MoS<sub>3</sub>SeW in P3m1 ([0001] axis strained uniaxially by -3%) was studied in GW (G0W0 from PBE), where its calculated energy gap equals 0.97 eV.

Within rev-vdW-DF2, Sn3C2Ge in P3m1 is found to have a density ρ of 6.245 g/cc, a ⟨d<sub>NN</sub>⟩ of 2.278 Å, an a-axis lattice constant of 3.792 Å, a c lattice constant of 19.34 Å and a mean radius of the first coordination shell around the tin site of 2.268 Å.

Within r2SCAN+rVV10, GaBNP in P3m1 (on the lattice of AlBNP) is found to have a density of states within about 0.2 eV of the Fermi energy of 0.193 states/eV per atom.

cubic KNbO<sub>3</sub> (biaxially strained by +1% in the (001) plane) was studied in GW (G0W0 from LDA), where its calculated minimum direct band gap equals 3.258 eV.

Within PBE0@PBE, a nanosheet of BiSbSe<sub>3</sub> (ε<sub>biax</sub> = +2.25% in plane) is found to have a calculated energy gap of 1.54 eV.

TiSi2O6 in C2 was studied in r²SCAN, where its V/N equals 14.3 Å³/atom.

Within GGA-PBEsol, AsGa<sub>2</sub>N in P-4m2 is found to have a V/N of 16.4 Å³/atom.

Within r²SCAN, BiO<sub>4</sub>Ta in Cmmm is found to have a V/N of 14.2 Å³/atom. When BiO4Ta (Pnna) is measured, the volume is 13.72 Å³/atom (diffraction).

Ge<sub>4</sub>Ir<sub>3</sub>La<sub>2</sub>Mn<sub>3</sub> in P2/m (biaxially strained by +0.75% in the (001) plane) was studied in MACE-MPA-0 (machine-learned potential), where its V/N equals 17.9 Å³/atom.

O<sub>5</sub>Ta<sub>2</sub> in I4/mmm (at 2 GPa) was studied in SevenNet-l3i5 (machine-learned potential), where its V/N equals 19.0 Å³/atom. As measured, O5Ta2 (Pmmm) at ambient pressure has a volume of 12.73 Å³/atom (diffraction).

HfO<sub>8</sub>Zr<sub>3</sub> in Pmm2 (under biaxial strain of +2.4% in the (100) plane, other dimensions fixed) was studied in r²SCAN, where its strain-induced change in total energy equals 14.14 meV/atom and its mean in-plane stress σ<sub>∥</sub> (positive = tensile) equals 8.280 GPa.

Within GGA-PBEsol, Mo<sub>2</sub>W in Fmmm ([001] axis strained uniaxially by +1%) is found to have an a-axis lattice constant of 3.133 Å, a lattice constant b of 4.420 Å, a c lattice constant of 13.47 Å, a density ρ of 13.38 g/cc, a ⟨d<sub>NN</sub>⟩ of 2.709 Å and a minimum first-shell distance around W of 2.709 Å.

Within LDA, a nanosheet of GeMnP<sub>2</sub>Te<sub>6</sub> (remark: doubtful) is found to have an E<sub>vac</sub> − E<sub>F</sub> of 4.57 eV.

Li<sub>2</sub>Na<sub>2</sub>OSe in R3m was studied in r²SCAN, where its m<sub>e</sub>* equals 0.36 m_0.

Within r²SCAN, Hf2SnSiO8 in I-4m2 (+2% biaxial strain in the (001) plane) is found to have an a-axis lattice constant of 6.812 Å, a c lattice constant of 6.299 Å, a density ρ of 7.178 g/cc, a ⟨d<sub>NN</sub>⟩ of 1.845 Å, a minimum first-shell distance around Sn of 1.922 Å and a maximum first-shell bond length around tin of 1.922 Å.

Within PW91, HgP<sub>4</sub>Pd in Pc (remark: doubtful: the gap is so narrow that the bands may be inverted) is found to have a hole effective mass m<sub>h</sub>* harmonically averaged over directions of 0.646 m_0.

Mn<sub>2</sub>Nb<sub>2</sub>ScTa in Imm2 (at 10 GPa) was studied in GGA-PBEsol, where its a-axis lattice constant equals 5.021 Å, its lattice constant b equals 5.301 Å, its c lattice constant equals 6.808 Å, its density ρ equals 9.559 g/cc, its ⟨d<sub>NN</sub>⟩ equals 2.586 Å and its minimum first-shell distance around Ta equals 2.757 Å.

Within LDA, Sb in Fm-3m is found to have a density of states within about 0.2 eV of the Fermi energy of 0.680 states/eV per atom and a mean Fermi velocity ⟨v<sub>F</sub>⟩ of 14.13 10⁵ m/s.

Within GGA-PBEsol, ilmenite FeO<sub>3</sub>Ti in R-3 is found to have a density of states within about 0.2 eV of the Fermi energy of 0.442 states/eV per atom, a spin polarization near the Fermi level of -100 % and a largest atomic spin magnetic moment of 3.568 Bohr magnetons. As measured, FeO3Ti (R-3) has an ordered moment of 4 μB (ilmenite, for Fe).

diamond-cubic Ge in Fd-3m was studied in GGA-PBEsol, where its density of states within about 0.2 eV of the Fermi energy equals 0.019 states/eV per atom.

Within GGA-PBE, GePd<sub>2</sub>Pt<sub>2</sub>Si<sub>3</sub> in Pm (biaxially strained by -4.5% in the (001) plane) is found to have a density of states within about 0.2 eV of the Fermi energy of 0.303 states/eV per atom.

Within PET-MAD-S 1.6 (machine-learned potential), MoVZn<sub>6</sub> in P4/mmm is found to have a G<sub>VRH</sub> of 77.02 GPa, an E<sub>VRH</sub> of 193.8 GPa, a C<sub>11</sub> of 203.6 GPa, a C<sub>12</sub> of 100.2 GPa, a C<sub>13</sub> of 98.87 GPa and a C<sub>33</sub> of 199.9 GPa.

hexagonal Al1 Ga1 In2 O6 in P-6m2 (under uniaxial strain of -0.8% in the [0001] direction) was studied in LDA, where its m<sub>e</sub>* equals 0.22 m_0.

Within AM05, a nanosheet of SeTeV (ε<sub>biax</sub> = +0.5% in plane) is found to have an electron affinity (EA) of 5.07 eV.

Within r²SCAN, AgIn in P3m1 (biaxially strained by +2.4% in the (0001) plane) is found to have a strain-induced change in total energy of 4.948 meV/atom and a mean in-plane stress σ<sub>∥</sub> (positive = tensile) of 1.531 GPa.

cubic perovskite O<sub>3</sub>PbTi was studied in AM05, where its calculated minimum direct band gap equals 1.621 eV.

Within GGA-PBE, TeZn in F-43m is found to have a V/N of 29.6 Å³/atom. Measurements on it find a volume of 28.08 Å³/atom (diffraction).

AlCuO<sub>6</sub>Ti<sub>2</sub> in R3 was studied in MACE-MPA-0 (machine-learned potential) (remark: without LO-TO splitting), where its maximum zone-center phonon frequency (no LO-TO splitting) equals 674 cm⁻¹.

NiPS<sub>3</sub> in C2/m (under biaxial strain of +1% in the (001) plane, other dimensions fixed) was studied in r2SCAN+rVV10, where its calculated energy gap equals 1.42 eV. When NiPS3 (C2/m) is measured, the optical gap is 1.8 eV (roughly, the onset of absorption above weak d–d peaks, between 10 and 400 K, by spectroscopic ellipsometry, on a single crystal).

TiTaAlC in P-3m1 (P-3m1 order with 0% unlike pairs) was studied in GGA-PBE, where its density of states within about 0.4 eV of the Fermi energy equals 0.317 states/eV per atom.

AlInN<sub>3</sub>Y in P3m1 (biaxially strained by -1% in the (0001) plane) was studied in GGA-PBEsol, where its hole effective mass m<sub>h</sub>* harmonically averaged over directions equals 0.671 m_0, its strain-induced change in total energy equals 3.338 meV/atom and its mean in-plane stress σ<sub>∥</sub> (positive = tensile) equals -4.390 GPa.

Mo<sub>2</sub>SeTe<sub>7</sub>W<sub>2</sub> in Pm was studied in r²SCAN, where its density of states within about 0.4 eV of the Fermi energy equals 0.244 states/eV per atom.